Simulation summary

[HSE06@PBE] rhombohedral Te3MoO12 (R-3, #148), -0.5% biaxial strain in the (0001) plane: calculated smallest direct gap = 3.303 eV
[PBE] orthorhombic Ca2AuGe (Amm2, #38): density of states within about 0.2 eV of the Fermi level = 0.621 states/eV per atom, mean Fermi velocity = 3.757 10⁵ m/s
[r2SCAN] monoclinic Ga4ScAlN6 (Cm, #8), -1.2% uniaxial strain along [001] (remark: doubtful): hole mass (harmonic mean over directions) = 0.780 m_e
[r2SCAN+D3(BJ)] triclinic MoTe4Br (P-1, #2): electron effective mass = 0.44 m_e
[PBEsol] δ-molybdenum mononitride (P63mc, #186), -3% uniaxial strain along [0001]: volume = 9.7 Å³/atom [measured: unstrained MoN (P63mc): volume = 10.01 Å³/atom (diffraction)]
[PBEsol] CaCu5-type ThNi5: lowest optical phonon at the zone centre (negative if imaginary) = 65.07 cm⁻¹
[rev-vdW-DF2] trigonal Sc2InGaO6 (P-3m1, #164), +1.6% biaxial strain in the (0001) plane: electron effective mass = 0.29 m_e
[PBE] tetragonal BaSrCa2Ti4O12 (I4/mmm, #139), +1% biaxial strain in the (001) plane: volume = 12.3 Å³/atom
[CHGNet 0.3.0 (machine-learned potential)] hexagonal BaSrV2O6 (P-6m2, #187): elastic constant C44 = 4.81 GPa, Poisson's ratio (Hill average) = 0.381
[PBEsol] monoclinic YAl2Cu3O6 (C2/m, #12): volume = 11.4 Å³/atom
[PBE] tetragonal Ba2TaSnO6 (P4/mmm, #123), +3% biaxial strain in the (001) plane (remark: doubtful): density of states within about 0.4 eV of the Fermi level = 0.174 states/eV per atom
[LDA] tetragonal HfNb2N3 (I4/mmm, #139): density of states within about 0.2 eV of the Fermi level = 0.417 states/eV per atom
[MACE-MPA-0 (machine-learned potential)] cubic TiNiAl2 (Fm-3m, #225), at 4.5 GPa: volume = 13.4 Å³/atom
[PBE] ZrW2TiSi4 (Pmm2): formation energy = -0.25 eV/atom
[WC] monoclinic ordered Si0.75Ge0.25O2 (C2, #5): calculated band gap = 4.85 eV
[r2SCAN] AlN (F-43m), +1.6% biaxial strain in the (001) plane, other dimensions held: energy relative to the unstrained cell = 7.579 meV/atom, mean in-plane stress, positive in tension = 7.052 GPa
[r2SCAN] tetragonal ordered Sn0.2Si0.8C (I-4m2, #119): electron effective mass = 0.30 m_e
[GW (G₀W₀@PBE)] tetragonal lead titanate: calculated smallest direct gap = 4.435 eV
[PBE] rhombohedral ordered Ge1.5Si1.5N4 (R3, #146) (remark: doubtful): hole mass (harmonic mean over directions) = 1.520 m_e
[HSE06] monoclinic TiGeSiO6 (P2, #3): calculated smallest direct gap = 6.145 eV
[MACE-MPA-0 (machine-learned potential)] monoclinic ScLuTa2O8 (P2, #3): volume = 12.3 Å³/atom
[PBE] K2AgAlCl6 (Fm-3m): shear modulus (Hill average) = 9.18 GPa, Young's modulus (Hill average) = 24.88 GPa, elastic constant C11 = 43.40 GPa, elastic constant C12 = 21.06 GPa, elastic constant C44 = 8.05 GPa
[PW91] Ca2FeO3Cl, free-standing 2D crystal, +1% biaxial strain in its plane: magnetic moment = 0.62 μB/atom
[PBE] TaRuRhCo (Pmmm), at 7.5 GPa: density of states within about 0.2 eV of the Fermi level = 0.911 states/eV per atom, mean Fermi velocity = 3.831 10⁵ m/s